[HSE] TiSe2 (R-3m, No. 166): calculated band gap = 0.0 eV; vs expt.: TiSe2 (1T, normal state (1x1x1), P-3m1): band gap = 0.08 eV (300 K, ARPES)
[HSE] Ag2ZnAlF7 weberite: calculated band gap = 3.8 eV
[HSE] In4SbP3 (Amm2, No. 38): calculated band gap = 0.3 eV
[LDA] α-Ta2C (P-3m1, No. 164): calculated band gap = 0.0 eV; vs expt.: band gap = 0 eV (a metal, no gap)
[optB86b-vdW] TiTaSe (P4/nmm, No. 129): calculated band gap = 0.0 eV
[HSE] BaSr11Cu12Sc12Se36 (Imm2): calculated band gap = 1.5 eV
[HSE] Ag16Sn7MoSe16S8 (Pm): calculated band gap = 0.6 eV
[HSE] CaNiF6 (R-3, No. 148): calculated band gap = 4.4 eV
[r²SCAN] Cs2Zn3S4 (Ibam, No. 72): calculated band gap = 3.4 eV
[HSE] Rh2Se9Cl6 (I41/a, No. 88): calculated band gap = 2.5 eV
[r2SCAN0] KCa7(O2)8 (P1): calculated band gap = 2.7 eV
[HSE] Na2HoWO4(PO4) (Ibca, No. 73) (remark: 4f levels left out): calculated band gap = 6.5 eV
[r²SCAN] Mg2ZnO3 (I4/mmm, No. 139): calculated band gap = 3.2 eV
[an optimally tuned hybrid with spin-orbit coupling] Cs2AgNbSe4 (Fddd, No. 70): calculated band gap = 3.4 eV
[HSEsol] Mg8Sn7SiAs16 (I-4): calculated band gap = 1.4 eV
[HSE] Ni15FeSi8O32 (C2/m, No. 12): calculated band gap = 3.3 eV
[r²SCAN] Ca2Pt3Si (R-3m, No. 166): calculated band gap = 0.0 eV
[r²SCAN] rutile-type FeO2: calculated band gap = 0.9 eV
[HSE] Cd2ZnS3 (Imm2, No. 44): calculated band gap = 2.4 eV
[HSE] alpha-TeO2: calculated band gap = 4.2 eV; vs expt.: optical gap = 3.69 eV (from a Tauc plot for an indirect gap, at room temperature, by diffuse reflectance, on a powder)
[HSE] MgAlCrO4 (Imma): calculated band gap = 5.2 eV
[HSE] ScInN2 (Pmc21, No. 26): calculated band gap = 2.8 eV
[HSE] ilmenite-type MnGeO3 (R-3, No. 148): calculated band gap = 3.5 eV
[HSE] Ba7La16Cu4Pt4VO40 (P1, No. 1): calculated band gap = 2.3 eV
[DD-r2SCANH with spin-orbit coupling] triclinic CaGe2O5: calculated band gap = 6.2 eV
[HSE] K2MoF5 (Pnma, No. 62): calculated band gap = 4.5 eV
[HSE] Ir8As23Se (Pm): calculated band gap = 0.8 eV
[HSE] Li3In(PO4)2 (C2/m, No. 12): calculated band gap = 5.6 eV
[HSE] cubic RuSe2: calculated band gap = 1.3 eV; vs expt.: band gap = 0.9 eV
[r²SCAN] Cu3TaTe4 (P-43m): calculated band gap = 1.3 eV
[r²SCAN] RbCO2N5 (Cc, No. 9): calculated band gap = 3.2 eV
[r2SCAN+rVV10] Tl2Cu2Hf3Se8 (C2/m, No. 12): calculated band gap = 0.8 eV